First-principles data

Rh3IrCaSr [#160] by optB88-vdW (remark: doubtful: it includes the strain energy of another functional's geometry) -> energy of formation -0.43 eV/atom
Ta2SiSeTe [#156], under uniaxial strain of +1% in the [1-100] direction by r²SCAN+D3(BJ) -> density of states within about 0.2 eV of the Fermi level 0.257 states/eV per atom, energy relative to the unstrained cell 0.904 meV/atom, uniaxial stress, positive in tension 1.369 GPa
BiInKH [#156] by RPA@r²SCAN -> energy of formation -0.26 eV/atom
VMoPd10 [C2/m] by BEEF-vdW -> calculated band gap 0.00 eV
gamma-Sn2Bi2O7 by HSE06 hybrid DFT -> calculated smallest direct gap 4.240 eV
Au4Ti [#87] by r2SCAN meta-GGA -> volume 17.0 Å³/atom
SnCoO3 [#148], uniaxial strain ∥ [0001]: -3%, transverse dimensions constant by BEEF-vdW -> largest spin moment on one atom 2.608 μB, energy relative to the unstrained cell 7.136 meV/atom, uniaxial stress, positive in tension -6.099 GPa
Sb4Ta2O11 [P-1], +3% biaxial strain in the (001) plane by DFT (PBEsol) -> mean electron mass 0.95 m_e
NbLiO3 [#167], in the LiUO3 lattice by HSE06 hybrid DFT -> calculated band gap 3.04 eV; vs observed: unstrained NbLiO3 (R3c): optical gap = 3.7 eV (single crystal)
ZnIn2GeO6 [R3] by DFT (PBEsol) -> mean electron mass 0.18 m_e
GaAu2Mg [#225] by HSE06 hybrid DFT (remark: doubtful) -> mean Fermi velocity 14.18 10⁵ m/s
Sn2MoHfSe8 [#12], (010) in-plane biaxial strain of -1.5% by HSE06 hybrid DFT -> net moment 0.16 μB/atom
AuAlO2 [Pna21] by r2SCAN meta-GGA -> calculated smallest direct gap 2.231 eV
Si4GeSn3 [#156], (0001) in-plane biaxial strain of +1.6% by r2SCAN meta-GGA -> density of states within about 0.2 eV of the Fermi level 0.028 states/eV per atom, energy relative to the unstrained cell 6.097 meV/atom, mean in-plane stress, positive in tension 2.374 GPa
AlAgPtCu [#216] by HSE06 hybrid DFT -> calculated band gap 0.00 eV
In3Cu3Pd4Ni2 [#156] by PET-OMat-S (machine-learned potential) -> volume 15.1 Å³/atom
AlGaZn4O7 [#194], in the Zn4InAlO7 lattice by DFT-LDA -> calculated smallest direct gap 1.244 eV
GeBi2Te4 [#166], R-3m ordering, 20% unlike pairs by r²SCAN+rVV10 -> density 7.259 g/cm³, mean distance to the nearest neighbour 3.020 Å, lattice constant a 4.320 Å, lattice constant c 85.02 Å; vs observed: GeBi2Te4 (hexagonal, R-3m): density = 7.54 g/cm³ (experimental density)
SnPbO2Br2 [#99] by rev-vdW-DF2 -> volume 20.7 Å³/atom
Ca4K2RbCsAs4 [#107] by DFT (PBEsol) -> hole mass (harmonic mean over directions) 0.844 m_e
AuRu2Co [#123] by DFT-LDA -> density of states within about 0.2 eV of the Fermi level 1.384 states/eV per atom, mean Fermi velocity 2.988 10⁵ m/s, spin polarisation near the Fermi level -17.32 %, largest spin moment on one atom 0.701 μB
C5H8N4O4 [#9], external pressure of 2 GPa by DFT-LDA -> calculated smallest direct gap 3.056 eV
SnGeTe3 [#162], (0001) in-plane biaxial strain of -2% by optB88-vdW -> density of states within about 0.2 eV of the Fermi level 0.402 states/eV per atom, energy relative to the unstrained cell 4.978 meV/atom, mean in-plane stress, positive in tension -1.265 GPa
Ga2Bi2S3Te3 [#160] by HSE06 hybrid DFT -> calculated smallest direct gap 0.732 eV
AgNbS3 [P21/m] by r²SCAN+D3(BJ) -> energy of formation -0.81 eV/atom
SnCa2O4 [#55], +3% biaxial strain in (010), no Poisson relaxation by LAK -> energy relative to the unstrained cell 20.87 meV/atom, mean in-plane stress, positive in tension 8.289 GPa
PtCoTi2Si2 [#160] by HSE06 hybrid DFT -> calculated band gap 0.00 eV
TiHfO4 [#65] by RPA@r²SCAN -> energy of formation -3.42 eV/atom; vs observed: TiHfO4 (orthorhombic alpha-PbO2 type, disordered, Pbcn): formation enthalpy = -2034 kJ/mol (powder, 298 K, oxide-melt solution calorimetry with tabulated oxide enthalpies)
C4H9PO4S [#7] by r²SCAN+D3(BJ) -> hole mass (harmonic mean over directions) 1.757 m_e
NiPdBa2Sb2 [#187] by WC (remark: doubtful: it includes the strain energy of another functional's geometry) -> energy of formation -0.74 eV/atom
Ba3CaSe4 [P4/mmm] by HSE06 hybrid DFT -> energy of formation -2.23 eV/atom
Mo4SiGe [Pmc21] by DFT (PBEsol) -> energy of formation -0.08 eV/atom